First-principles data

Q: What does SevenNet-l3i5 (machine-learned potential) give for Rb2LaReN4 (#82) (at 0.5 gigapascals) (remark: doubtful: it relaxed to a cell whose proportions differ from the given one's by over 8%)?
A: The average volume per atom is 21.2 Å3/atom.

Task: estimate the PBE+U result for CaCrOF4 (Fdd2).
Answer: average volume per atom 14.8 Å3/atom

Q: What does r2SCAN+D3(BJ) give for CuOF (#33)?
A: The average volume per atom is 10.8 Å3/atom.

Q: What does MACE-MPA-0 (machine-learned potential) give for PtAgCu2 (#10)?
A: The average volume per atom is 14.6 Å3/atom.

Q: What does HISS give for Sc4Sb2PSe (P4/mmm)?
A: The average volume per atom is 22.4 Å3/atom.

Task: estimate the DFT (r2SCAN) result for ScSeTe (#2).
Answer: average volume per atom 26.7 Å3/atom

Q: What does hybrid DFT (HSE06) give for InS (#58) (uniaxial strain ∥ [100]: -1.5%)?
A: The average volume per atom is 25.2 Å3/atom.
Measurements on unstrained InS (Pnnm) find a volume of 23.29 Å³/atom (diffraction).

Q: What does DFT-PBEsol give for titanite-type CaGe2O5 (C2/c)?
A: The average volume per atom is 11.4 Å3/atom.
Experiment gives CaGe2O5 (P1) a volume of 11.28 Å³/atom (diffraction).

Q: What does PBEsol+D3(BJ) give for GeSe2 (#152)?
A: The average volume per atom is 24.3 Å3/atom.

Q: What does DFT-PBEsol give for Ru3Al2Co7 (P3m1)?
A: The average volume per atom is 11.6 Å3/atom.

Task: estimate the r2SCAN+D3(BJ) result for Cd3SiS2F6 (P-3m1).
Answer: average volume per atom 16.2 Å3/atom

Q: What does DFT (r2SCAN) give for NbPd2 (#71) (uniaxial strain ∥ [100]: +2%)?
A: The average volume per atom is 15.7 Å3/atom.